Formula	Space group	System	Functional	Remark	Result	measured
CuPt-ordered Ga2PAs	R3m	-	DFT-LDA	without LO-TO splitting	highest zone-center phonon frequency 361 cm-1	-
cubic germanium(II) telluride	Fm-3m, no. 225	-	MACE-MPA-0 (machine-learned potential)	-	volume 27.1 Å³/atom	volume 26.81 Å³/atom (diffraction)
Ru2Pd2GeSi3	Pm, no. 6	-	DFT (PBE)	-	formation energy -0.50 eV/atom	-
AlB7N8	Cm, no. 8	at 2 GPa	r2SCAN+D3(BJ)	-	volume 9.0 Å³/atom	-
HfZr2TiO8	Pm, no. 6	-	DFT (PBEsol)	-	shortest distance from Ti to its first shell of neighbours 1.804 Å; longest distance from Ti to its first shell of neighbours 2.012 Å	-
Sr3Hf3In2C2	P-4m2, no. 115	-	DFT (r2SCAN)	-	formation energy -0.10 eV/atom	-
ZrPtS4	C2/m	-	DFT (r2SCAN)	doubtful	hole mass (harmonic mean over directions) 1.126 m_e	-
ScInGa2O6	R3, no. 146	-	DFT (PBE)	doubtful: it includes the strain energy of another functional's geometry	formation energy -2.13 eV/atom	-
Sn3Si3C4Ge2	P3m1, no. 156	-	DFT-LDA	doubtful: it includes the strain energy of another functional's geometry	formation energy 0.36 eV/atom	-
WMoS4	-	sheet, +6% uniaxial strain in its plane, at right angles to a shortest lattice vector	DFT (PBEsol)	without LO-TO splitting	highest zone-center phonon frequency 447 cm-1	-
MgZn5S5Te	P3m1, no. 156	-	MACE-MPA-0 (machine-learned potential)	-	volume 22.1 Å³/atom	-
Sn2S3Se	Imm2, no. 44	-	DFT (PBE)	doubtful: it includes the strain energy of another functional's geometry	formation energy -0.36 eV/atom	-
GaAlN2	Cm, no. 8	+2% biaxial strain in the (001) plane	GLLB-SC	-	calculated smallest direct gap 4.086 eV	-
CaOsS3	Pm-3m, no. 221	-	MACE-MPA-0 (machine-learned potential)	-	formation energy -0.40 eV/atom	-
ThHf2O6	C2/m, no. 12	-	rVV10	doubtful: it includes the strain energy of another functional's geometry	formation energy -3.84 eV/atom	-
rock salt NaCl	Fm-3m, no. 225	-	GW (G₀W₀@LDA)	-	calculated band gap 8.15 eV	band gap 9.0 eV (approximate, optical absorption)
C14 HfAl2	P63/mmc	+2% biaxial strain in the (0001) plane	DFT (r2SCAN)	-	strain normal to the (0001) plane -1.022 %	-
BaHg3	Pm-3m	-	PBEsol+D3(BJ)	-	formation energy -0.39 eV/atom	-
SrTiO3	Imma	-	DFT (PBEsol)	-	volume 11.8 Å³/atom	SrTiO3 (Pm-3m): volume 11.91 Å³/atom (diffraction)
SnSiC2	P3m1, no. 156	-	DFT (PBEsol)	-	mean electron effective mass 0.41 m_e	-
GePb8C	Imm2	-	DFT (PBE)	-	formation energy 0.60 eV/atom	-
cubic tungsten monocarbide	-	-1% biaxial strain in the (110) plane	DFT (PBE)	-	lowest optical phonon at the zone centre (negative if imaginary) 405.2 cm⁻¹	-
Ge3Sn3N8	P-6, no. 174	-	DFT (PBE)	-	shear modulus (Hill average) 51.84 GPa; Young's modulus (Hill average) 132.9 GPa; elastic constant C11 162.8 GPa; elastic constant C12 81.15 GPa; elastic constant C13 40.73 GPa	-
Pb2MgS2Se	P3m1, no. 156	-	DFT (PBEsol)	-	lowest optical phonon at the zone centre (negative if imaginary) 48.52 cm⁻¹	-